First-principles data

compound & space group & experimental value & method & remark & result \\
\hline
hexagonal vanadium(II) sulfide & No. 194 & - & r2SCAN meta-GGA & - & largest atomic moment 2.22 μB; magnetisation 0.00 T; lead of parallel spins over the best other order -352 meV per magnetic atom \\
rhombohedral Rb₈AuIn₁₁ & No. 167 & - & r2SCAN meta-GGA & the magnetic order is undecided & largest atomic moment 0.01 μB; magnetisation 0.01 T; size of the spin polarisation at Fermi level 4 % \\
Fe3Cr3W8N16 & R-3m & - & r2SCAN meta-GGA & - & largest atomic moment 3.50 μB; magnetisation 0.38 T; size of the spin polarisation at Fermi level 50 %; lead of parallel spins over the best other order -33 meV per magnetic atom \\
tetragonal LiFe₂Ga₂RhO₈ & No. 96 & - & r2SCAN+U & - & largest atomic moment 3.78 μB; magnetisation 0.00 T; lead of parallel spins over the best other order -20 meV per magnetic atom \\
orthorhombic gold dioxide & No. 58 & - & r2SCAN meta-GGA & - & largest atomic moment 0.43 μB; magnetisation 0.00 T; lead of parallel spins over the best other order -1.8 meV per magnetic atom \\
monoclinic Ni₅Ge₄O₁₃ & No. 5 & - & r2SCAN+U & the magnetic order is undecided & largest atomic moment 1.68 μB; magnetisation 0.09 T; lead of parallel spins over the best other order -42.4 meV per magnetic atom \\
orthorhombic Mn₂Fe₃Co₃ & No. 47 & - & r2SCAN meta-GGA & - & largest atomic moment 3.26 μB; magnetisation 2.45 T; size of the spin polarisation at Fermi level 35 %; lead of parallel spins over the best other order 78 meV per magnetic atom \\
langasite-type Ba₃Fe₃TaSi₂O₁₄ & - & - & r2SCAN+U & the magnetic order is undecided & largest atomic moment 3.81 μB; magnetisation 0.17 T; lead of parallel spins over the best other order -20 meV per magnetic atom \\
monoclinic Ca₂FeOsO₆ & No. 14 & - & r2SCANh & - & largest atomic moment 3.86 μB; magnetisation 0.00 T; lead of parallel spins over the best other order -232 meV per magnetic atom \\
monoclinic copper monoxide & No. 15 & CuO (monoclinic tenorite, AF1 collinear AFM phase, C2/c): ordered moment = 0.68 μB (for Cu, neutron diffraction) & r2SCAN+U & - & largest atomic moment 0.63 μB; magnetisation 0.00 T; lead of parallel spins over the best other order -44 meV per magnetic atom \\
Ca3ScGe4 & Pmm2 & - & r2SCAN meta-GGA & the magnetic order is undecided & largest atomic moment 0.20 μB; magnetisation 0.00 T; size of the spin polarisation at Fermi level 0.00 %; lead of parallel spins over the best other order -14 meV per magnetic atom \\
cubic MnFeNi₆ & No. 225 & - & r2SCAN meta-GGA & - & largest atomic moment 3.51 μB; magnetisation 1.44 T; size of the spin polarisation at Fermi level 29 %; lead of parallel spins over the best other order 109 meV per magnetic atom \\